{"compound": "AlGaS3", "space_group": "No. 155", "method": "MACE-MPA-0 (machine-learned potential)", "G_Hill [GPa]": 33.64, "Young's modulus (Voigt–Reuss–Hill average) [GPa]": 89.87, "C11 [GPa]": 148.5, "C12 [GPa]": 77.70, "C13 [GPa]": 52.98, "C33 [GPa]": 156.6}
{"compound": "K2MnFeF8", "space_group": "No. 14", "method": "PBE+U", "lattice parameter a [Å]": 5.991, "b lattice parameter [Å]": 7.748, "lattice constant c [Å]": 7.746, "angle β between the conventional lattice vectors a and c [degrees]": 90.80}
{"compound": "BeMg2S2Se", "space_group": "No. 156", "method": "DFT-PBE", "crystal density [g/cm^3]": 2.612, "mean distance to the closest neighbouring atom [Å]": 2.312, "lattice parameter a [Å]": 3.889, "lattice constant c [Å]": 9.742, "⟨d⟩ from the Mg site to its 4 NNs [Å]": 2.476}
{"compound": "DyHf2Zr", "space_group": "Pmm2", "method": "DFT-r2SCAN", "density of states within about 0.2 eV of the Fermi energy [states/eV per atom]": 1.076, "Fermi-surface average of vF [10⁵ m/s]": 2.034, "spin polarisation near the Fermi level [%]": -37.18, "largest on-site spin moment [Bohr magnetons]": 4.792}
{"compound": "tetragonal barium titanium oxide", "space_group": "No. 99", "system": "(110) in-plane biaxial strain of -2.4%", "method": "DFT-PBE", "energy relative to the unstrained structure [meV per atom]": 12.03, "average of the two in-plane principal stresses (tension taken as positive) [GPa]": -6.317}
{"compound": "Mo4SeTe7", "space_group": "No. 6", "system": "(001) in-plane biaxial strain of -0.8%", "method": "SCAN", "direction-averaged hole mass mh (harmonic mean) [mₑ]": 0.757}
{"compound": "Mg3B2O6", "space_group": "No. 58", "system": "(010)-plane biaxial strain: -4.5%, cell clamped out of plane", "method": "DFT-PBEsol", "conduction-band effective mass [mₑ]": 0.46}
{"compound": "indium monophosphide", "method": "DFT-PBE", "direction-averaged hole mass mh (harmonic mean) [mₑ]": 0.082, "experimental value": "hole mass = 0.6 m_e (298 K, density-of-states)"}
{"compound": "Sr2HfSnO6", "space_group": "No. 87", "system": "at 6 gigapascals", "method": "DFT-PBE", "conduction-band effective mass [mₑ]": 0.39}
{"compound": "Ca2TiSnO6", "space_group": "Pmm2", "method": "DFT-PBE", "remark": "doubtful", "direction-averaged hole mass mh (harmonic mean) [mₑ]": 1.661}
{"compound": "Bi3SbSe6", "system": "sheet", "method": "DFT-PBE", "remark": "doubtful", "CBM depth below vacuum [eV]": 5.1}
{"compound": "B1 indium mononitride", "method": "RPBE", "density of states within about 0.2 eV of the Fermi energy [states/eV per atom]": 0.024}
{"compound": "La2YScO6", "space_group": "No. 38", "system": "at 5 gigapascals", "method": "DFT-PBEsol", "atomic volume [Å³ per atom]": 14}
{"compound": "SnSi5", "space_group": "No. 156", "system": "(0001) in-plane biaxial strain of -1.2%", "method": "DFT-r2SCAN", "lattice parameter a [Å]": 3.928, "lattice constant c [Å]": 9.829, "crystal density [g/cm^3]": 3.276, "mean distance to the closest neighbouring atom [Å]": 2.379, "shortest Si–neighbor distance in the first coordination shell [Å]": 2.337, "maximum distance from Si to its first-shell neighbors [Å]": 2.592}
{"compound": "HfZrVN3", "space_group": "No. 44", "system": "(001)-plane biaxial strain: +2%, cell clamped out of plane", "method": "DFT-PBEsol", "net magnetization [μB/atom]": 0.2}
{"compound": "ZnSnO2", "space_group": "No. 129", "method": "HSE06@PBE", "calculated Eg^dir [eV]": 2.054}
{"compound": "AuAg2Sn", "space_group": "P-6m2", "method": "DFT-PBE", "atomic volume [Å³ per atom]": 20}
{"compound": "ZrSiO4", "space_group": "Amm2", "method": "DFT (LDA)", "atomic volume [Å³ per atom]": 23, "experimental value": "ZrSiO4 (I41/amd): volume = 10.90 Å³/atom (diffraction)"}
{"compound": "Sn3PtS6Se2", "space_group": "Cm", "system": "at 3 GPa", "method": "HSE06@PBE", "calculated bandgap [eV]": 1.3}
{"compound": "Nb4BPSe2", "space_group": "No. 164", "method": "DFT-PBE", "atomic volume [Å³ per atom]": 17}
{"compound": "WCoGe2Si2", "space_group": "P4/mmm", "method": "MACE-MPA-0 (machine-learned potential)", "enthalpy of formation [eV atom⁻¹]": 0.0}
{"compound": "NaHF2", "space_group": "R-3m", "method": "PBE+D4", "wavenumber of the lowest-lying optical phonon at the Brillouin zone centre (negative if imaginary) [cm⁻¹]": 153.0, "ε∞ (isotropic average)": 1.711, "static refractive index n(0) averaged over directions": 1.308, "birefringence Δn (ne − no)": 0.077, "experimental value": "refractive index = 1.26 (at 589 nm, middle principal value)"}
{"compound": "TaNb2N3", "space_group": "No. 38", "system": "uniaxial [010] strain of +4.5%, laterally clamped", "method": "MACE-MPA-0 (machine-learned potential)", "energy relative to the unstrained structure [meV per atom]": 41.71, "uniaxial normal stress (compression negative) [GPa]": 25.69}
{"compound": "CsKAgInCl6", "space_group": "P4/nmm", "method": "DFT-PBEsol", "enthalpy of formation [eV atom⁻¹]": -1.4}